crystal, space group, experiment, theory, double refraction, index of refraction
Rb2Zn2TeS4, C2/m, -, "r2SCAN, of the electrons alone, at long wavelengths", 0.685, 2.285
strontium metaborate (SrB2O4), Pbcn, "refractive index = 1.65 (powder, at 589 nm, middle principal value, grain immersion)", "r2SCAN, of the electrons alone, at long wavelengths", 0.135, 1.634
wurtzite magnesium selenide, P63mc, MgSe (phase not stated): refractive index = 2.48 (at 589 nm), "r2SCAN, of the electrons alone, at long wavelengths", 0.024, 2.058
scandium chloride (ScCl3), R-3, -, "r2SCAN, of the electrons alone, at long wavelengths", 0.141, 1.809
alpha-PbSnF4, P4/nmm, -, "r2SCAN, of the electrons alone, at long wavelengths", 0.088, 1.922
CuI4Tl3, I-43m, -, "r2SCAN, of the electrons alone", 0.000, 2.505
Br3CaISr, P21/c, -, "r2SCAN, of the electrons alone, at long wavelengths", 0.018, 1.862
Ba2CdCl6, P-62m, -, "r2SCAN, of the electrons alone, at long wavelengths", 0.019, 1.880
S2TeTl6, P31m, -, "r2SCAN, of the electrons alone, at long wavelengths", 0.078, 3.593
BLiMgN2, I-4m2, -, "HSE06, of the electrons alone, at long wavelengths", 0.232, 1.712
Lu2S2BrCl, Pmm2, -, "r2SCAN, of the electrons alone", 0.308, 2.069
barium tellurite (BaTeO3), P21/m, -, "HSE06, of the electrons alone, at long wavelengths", 0.140, 1.860